Computed values

rock-salt NbC in Fm-3m
functional: r²SCAN
cell volume per atom: 11.2 Å³/atom
measured: volume 11.16 Å³/atom (diffraction)

alpha-platinum dioxide in P63mc, no. 186
functional: PBE+D3(BJ)
cell volume per atom: 12.1 Å³/atom

HfSi3N4 in P4/mmm, no. 123
functional: GGA-PBEsol
cell volume per atom: 12.0 Å³/atom

WZrCo2O8 in Amm2, no. 38
functional: PET-OMat-S (machine-learned potential)
remark: not the ground state
cell volume per atom: 13.7 Å³/atom